According to GGA-PBEsol, PdIrLu2 in Fm-3m has a mean atomic volume of 18.7 Å³ per atom. According to r2SCAN, from the optical spectrum, NbIn3S2 in P-6m2 (wavelength: 886, thickness: 10) has an intraband plasma frequency of 6.03 eV. According to PBEsol, at 300 K with vibrations, Ni5Ga3 in Cmmm has a V(300 K) from PBEsol including phonons of 11.57 Å³ per atom. In the lab, it shows a volume of 11.92 Å³/atom (diffraction). At the r2SCAN+rVV10 level, Pb2BrCl3 in Pn-3m shows a theoretical density of 5.68 g/cm³, an energy above the convex hull of competing phases of 58 meV atom⁻¹ and a cohesion energy of 3.25 eV atom⁻¹. According to r2SCAN+rVV10, NaNbO3 in R3c has a theoretical density of 4.60 g/cm³ and a cohesion energy of 6.07 eV atom⁻¹. Measurements on NaNbO3 (orthorhombic, Pbcm) find a density of 4.55 g/cm³. According to r2SCAN+rVV10, Ge2TeSe in R3m has a mean atomic volume of 25.0 Å³ per atom. At the r²SCAN level, Cu6NiH2 in R-3m shows a resistivity ρ at 300 K of 3.4 uOhm cm. According to HSE, K2Cd(SeO4)2·2H2O in P-1 has a calculated smallest direct band-gap energy E_g,dir of 5.40 eV. According to PBEsol, at 300 K with vibrations, NbDyN2 in P63/mmc has a V(300 K) from PBEsol including phonons of 11.99 Å³ per atom. At the r2SCAN+rVV10 with independent particles and HSE06's gap, where absorption reaches 1 per μm level, boron oxide in C2 (gap: HSE06, wavelength: 200, thickness: 500) (remark: by direct transitions alone, 0.23 eV above the indirect gap) shows a photon energy at which the absorption coefficient reaches 1 μm⁻¹ of 8.45 eV. At the HSE level, Ti4Cs4Ge3O16 in R3m shows a calculated energy gap of 4.97 eV. At the r²SCAN level, L12 MnPt3 in Pm-3m shows a square root of the Fermi-surface average of v_F² of 5.52 10⁵ m/s and an ω_p²(majority spin) − ω_p²(minority spin) of 10.0 eV². According to HSE, AlCuSbI in R3m has a calculated smallest direct band-gap energy E_g,dir of 2.30 eV and a theoretical density of 4.84 g/cm³. At the HSE level, sodium hydrosulfide in R3m shows a calculated energy gap of 4.48 eV. At the the learned potential PET-OMATPES, at its own relaxed structure and not DFT's level, Rh6NiHf in P4/mmm shows an equilibrium volume predicted by a machine-learned interatomic potential of 14.12 Å³ per atom, a ΔE_f (MLIP-only relaxation) of -0.356 eV atom⁻¹ and an energy above the convex hull after relaxation with a machine-learned potential alone of 47 meV atom⁻¹. At the Boltzmann equation in PET-MAD, on a structure that the potential relaxed and DFT didn't level, ZrIBr in P-3m1 (temperature: 300) shows a coherence (tunnelling) conductivity normalised to total κ_L at room temperature (BTE, MLIP force constants) of 0.0 %, a relative contribution of four-phonon processes to the scattering of heat-carrying modes at room temperature, from the Boltzmann transport equation with a machine-learned potential of 6 % and a phonon MFP at 50% of cumulative κ_L at room temperature from the Boltzmann transport equation with an MLIP of 83.2 nm. At the r2SCAN+rVV10 level, KRbSe in P4/nmm shows a mean atomic volume of 36.2 Å³ per atom. At the an optimally tuned hybrid with spin-orbit coupling level, ZnMgBa2S4 in Cm shows a calculated energy gap of 3.74 eV. At the r2SCAN+rVV10 level, Ga3Pd2Sr in P6/mmm shows a theoretical density of 7.67 g/cm³, an energy above the convex hull of competing phases of 58 meV atom⁻¹, a cohesion energy of 3.97 eV atom⁻¹ and a density of states at the Fermi level of 0.47 per eV per atom. According to r²SCAN, CdGeP2 in Pna21 has an effective hole mass m_h* along the direction of largest mass of 1.21 m₀, a separation ΔE between the top valence band and the next lower band at the hole band edge of 0.17 eV, a smallest vertical gap to the next band up among states near the conduction band edge of 0.11 eV, a smallest energy separation to the next band among states near the valence band maximum of 0.09 eV, an energy separation between the CBM and the opposite-spin conduction band edge of 0.00 eV and a depth of the highest opposite-spin valence state below the valence band maximum of 0.00 eV. At the r2SCAN+D4 level, Ga4P3HS in Pmn21 shows a formation enthalpy of -0.48 eV atom⁻¹. According to r²SCAN, mercurous bromide in I4/mmm has an electron band mass of 0.35 m₀. At the r²SCAN level, molybdenum difluoride dioxide in R3 shows a calculated energy gap of 3.65 eV. According to PET-MAD, in a cluster expansion on structures that the potential relaxed and DFT didn't, ZnMg4Sr in Cmcm (pair: Mg Zn) (remark: for two elements that lie mostly apart) has a critical temperature for disordering predicted by a machine-learned interatomic potential's cluster expansion of 1590 K.